With DFT-PBEsol, we obtain for Ti$_3$SrBa$_2$O$_9$ (Cmmm) (pressurized to 20 GPa) a calculated band gap of 2.0 eV.
Calculations on InAlO3 (R-3c) with PW91 yield a hole mass (harmonic mean over directions) of 6.132 m_e.
Calculations on hcp Cu (P6$_3$/mmc) ((10-10) biaxial strain, ε = +0.75%) with GFN1-xTB (tight binding) yield a volume of 14 Å³ per atom. Experimentally, unstrained Cu (Fm-3m) has a volume of 11.81 Å³/atom (diffraction).
Calculations on wurtzite GaAs (uniaxial strain ε = -0.75% along [0001]) with GW (G0W0 from PBE) yield a calculated smallest direct gap of 1.155 eV. When unstrained GaAs (zincblende, F-43m) is measured, the band gap is 1.4 eV.
With DFT-PBEsol, we obtain for PtPdTe4 (C2/m) (+1.6% biaxial strain in the (001) plane) a volume of 24 Å³ per atom.
Calculations on Cs2MnCl6 (Fm-3m) with DFT-PBEsol yield a volume of 29 Å³ per atom.
Calculations on AlGa$_3$As$_3$Sb (Cm) (uniaxial strain ε = +0.8% along [001]) with DFT-r2SCAN yield a lattice constant a of 13.56 Å, a lattice constant b of 4.085 Å, a lattice constant c of 7.148 Å, a density of 4.962 g/cm³, a mean distance to the nearest neighbour of 2.478 Å and a shortest distance from As to its first shell of neighbours of 2.443 Å.
Calculations on CoCuAl (F-43m) with DFT (LDA) (remark: doubtful) yield an energy of formation of 0.2 eV per atom.
Calculations on L12-ordered Fe$_3$Pt with rVV10 yield a net moment of 2.1 μB per atom. When it is measured, the saturation moment per atom is 2.24 μB (Cu3Au type, 0 K, ordered state).
With DFT (LDA), we obtain for Nb$_2$Ge (P-3m1) an energy of formation of 0.0 eV per atom.
With DFT-PBEsol, we obtain for ordered Mg$_{0.5}$Zn$_{0.5}$Se (R-3m) a volume of 19 Å³ per atom.
Calculations on SnTiMg$_4$O$_8$ (P2/m) with DFT-PBEsol yield a density of 4.362 g/cm³, a mean distance to the nearest neighbour of 2.006 Å, a lattice constant a of 5.134 Å, a lattice constant b of 3.005 Å, a lattice constant c of 9.668 Å and a β of the conventional cell of 90.17 °.
With PBE+D3(BJ), we obtain for ZrTiSe2S2 (P3m1) (-0.5% biaxial strain in the (0001) plane) a strain normal to the (0001) plane of 0.229 %.
With LAK, we obtain for NbLiS$_2$ (P-6m2) a calculated band gap of 0.0 eV.
Calculations on Al$_2$GaInSb$_4$ (Pm) with PET-OMAD-S (machine-learned potential) yield an energy of formation of -0.1 eV per atom.
Calculations on CuPt-ordered In$_{0.5}$Ga$_{0.5}$As (R3m) with HSEsol yield a calculated band gap of 0.2 eV. In the lab, In0.5Ga0.5As (alloy) shows a band gap of 0.8 eV (polycrystal, 100 K, direct, n = 5e16 to 2.5e18 cm-3, photoconductivity).
Calculations on Ag$_2$Se (I4/mmm) ((001) biaxial strain, ε = -0.5%) with PET-OMat-S (machine-learned potential) yield a volume of 22 Å³ per atom. Experimentally, unstrained Ag2Se (P212121) has a volume of 19.86 Å³/atom (290 K, diffraction).
Calculations on NaSbTe$_2$ (P4/mmm) with DFT-PBEsol yield a density of 5.671 g/cm³, a mean distance to the nearest neighbour of 3.052 Å, a lattice constant a of 4.381 Å, a lattice constant c of 6.103 Å and a shortest distance from Na to another atom of 3.052 Å. Measurements on NaSbTe2 (cubic, Fm-3m) find a density of 5.24 g/cm³ (X-ray density, metastable, quenched).
Calculations on C15 TaV2 (Fd-3m) with RPBE yield a calculated band gap of 0.0 eV. In the lab, it shows a band gap of 0 eV (C-15, a metal, no gap).
With DFT-PBEsol, we obtain for pyrophanite (TiMnO$_3$) (R-3) (uniaxial strain ε = +2% along [0001]) a hole mass (harmonic mean over directions) of 2.184 m_e, a largest spin moment on one atom of 4.149 μB, an energy relative to the unstrained cell of 2.291 meV/atom and a uniaxial stress, positive in tension of 3.745 GPa. As measured, unstrained TiMnO3 (R-3) has an ordered moment of 4.6 μB (for Mn, neutron diffraction).
With vdW-DF-C09, we obtain for TaFePb$_2$O$_6$ (Fm-3m) (uniaxial strain ε = +2% along [111]) (remark: not the ground state) a net moment of 0.5 μB per atom.
With PBE+D3(BJ), we obtain for ReMoS$_3$Se (P3m1) ((0001) biaxial strain, ε = -1%) a lattice constant a of 3.104 Å, a lattice constant c of 12.46 Å, a density of 7.308 g/cm³, a mean distance to the nearest neighbour of 2.415 Å, a shortest distance from Mo to its first shell of neighbours of 2.391 Å and a longest distance from Mo to its first shell of neighbours of 2.393 Å.
Calculations on SnSi$_2$Ge$_3$ (P3m1) with PET-OMat-S (machine-learned potential) yield a lowest optical phonon at the zone centre (negative if imaginary) of 47.94 cm⁻¹.
With PBE+D3(BJ), we obtain for AgLiF$_2$ (Pmn2$_1$) (remark: doubtful: it includes the strain energy of another functional's geometry) an energy relative to the I-42d structure of -8.33 meV/atom.
Calculations on 4H-Ag with LAK yield a density of states within about 0.2 eV of the Fermi level of 0.263 states/eV per atom and a mean Fermi velocity of 14.50 10⁵ m/s.
Calculations on SiWSe$_5$ (I4mm) with DFT-PBE yield a density of states within about 0.2 eV of the Fermi level of 0.402 states/eV per atom.
Calculations on Zn2SSe (P3m1) with HSE06@PBE yield a calculated band gap of 2.3 eV.
With DFT-PBEsol, we obtain for ordered Mg$_{0.5}$Zn$_{0.5}$O (P3m1) a calculated smallest direct gap of 1.705 eV. When Mg0.5Zn0.5O (alloy, P63mc) is measured, the band gap is 4.5 eV (film).
Calculations on Al (Fm-3m) with AM05 yield a density of states within about 0.2 eV of the Fermi level of 0.378 states/eV per atom and a mean Fermi velocity of 14.78 10⁵ m/s.
With WC, we obtain for GaSc$_3$O$_6$ (R3) (lattice parameters set to In$_3$GaO$_6$ values) a calculated band gap of 3.9 eV.
With MACE-MPA-0 (machine-learned potential), we obtain for L12 PdAu3 (Pm-3m) a lowest optical phonon at the zone centre (negative if imaginary) of 86.01 cm⁻¹.
Calculations on AlGaY$_4$Sb$_6$ (Pm) with DFT-r2SCAN yield a mean distance from the Y site to its 4 nearest neighbours of 3.084 Å.